DFT results

ZnNi2O4 [P4122] / r2SCAN+U / net moment 0.29 μB/atom
Mn2I3F [C2, monoclinic] / r2SCAN+U+rVV10 / largest altermagnetic splitting 0.37 eV / mean altermagnetic splitting 0.061 eV / lead of the best altermagnetic order over the best other 5.0 meV per magnetic atom
IrO2F2 [I41md] / DFT (r2SCAN) / energy above competing phases 230 meV/atom
Ba2FeVO5 [I4mm, tetragonal] / r2SCAN+U / density 5.88 g/cm³ / energy above competing phases 239 meV/atom / states at Fermi level 0.23 per eV per atom
Fe5V3O12 [C2, monoclinic] / r2SCAN+U / volume 10.9 Å³/atom
TiNbCN [R3m, rhombohedral] / DFT (r2SCAN) / volume 10.4 Å³/atom
SmSbO4 [P2/c, monoclinic] / DFT (r2SCAN) / bulk modulus 141 GPa
SrCa2Bi2 [Cmc21, orthorhombic] / r2SCANh / theoretical least direct gap 0.95 eV / density 5.40 g/cm³ / energy above competing phases 32 meV/atom
Li8Sb2O9 [P-1, triclinic] / DFT (r2SCAN) / energy of formation -2.01 eV/atom
Sr2TiVO6 [P4/mmm] / DFT (r2SCAN) / volume 11.6 Å³/atom
Cu4MnS4 [I-42m, tetragonal] / DFT (r2SCAN) / density 4.80 g/cm³ / energy above competing phases 16 meV/atom / cohesive energy 3.85 eV/atom / states at Fermi level 0.37 per eV per atom
PbO [R3, rhombohedral] / r2SCAN+rVV10 / volume 19.7 Å³/atom; vs observed: PbO (P4/nmm): volume 19.88 Å³/atom (300 K, diffraction)